In3Pt4Ge (I4/mmm, tetragonal); PET-OMAD-S (machine-learned potential) (remark: doubtful: it relaxed to a cell whose proportions differ from the given one's by over 8%); volume 17.1 Å³/atom
Ag2SiO3 (P212121, orthorhombic), -1.6% [010] uniaxial strain; MACE-MPA-0+D3(BJ) (machine-learned potential); volume 13.6 Å³/atom; vs measured: unstrained Ag2SiO3 (P212121): volume = 13.35 Å³/atom (diffraction)
Pt8SbP2 (C2/m, monoclinic); optPBE-vdW; volume 16.8 Å³/atom
Co2ZrSi2 (I4/mmm), -1% uniaxial strain along [100]; PET-OMat-S (machine-learned potential); volume 13.5 Å³/atom
Mn7CuN2 (P4/mmm); DFT-r2SCAN; volume 12.5 Å³/atom
AlGa7Se5S3 (P3m1, trigonal), pressure: 3 GPa; HSE06+D3; volume 21.9 Å³/atom
Hf3Zr3VBi2 (P-62m); HSE12; volume 22.2 Å³/atom
MoNb2HfC4 (C2/m, monoclinic), -0.75% [001] uniaxial strain; MS-PBEl; volume 11.2 Å³/atom
In4AsSb3 (I-42m, tetragonal); DFT-r2SCAN; volume 33.5 Å³/atom
ZnIn2N (Cmcm, orthorhombic), -1.5% [100] uniaxial strain; DFT-r2SCAN; volume 16.8 Å³/atom
Sn3Co2Y3 (C2/m, monoclinic), (001) in-plane biaxial strain of -2.25%; DFT-r2SCAN; volume 21.6 Å³/atom
Ba2IrAu (R3m), -2.4% biaxial strain in the (0001) plane; SevenNet-l3i5 (machine-learned potential); volume 36.9 Å³/atom
InCu2AgPd2 (P-6m2, hexagonal); DFT-r2SCAN; volume 15.2 Å³/atom
Bi3AsTe6 (R3m, rhombohedral); rev-vdW-DF2; volume 32.9 Å³/atom
Co3AsO8 (R-3m, rhombohedral), pressure: 20 GPa; DFT-r2SCAN; volume 9.0 Å³/atom
Zn4BeSe2Te3 (R3m, rhombohedral); DFT-r2SCAN; volume 25.0 Å³/atom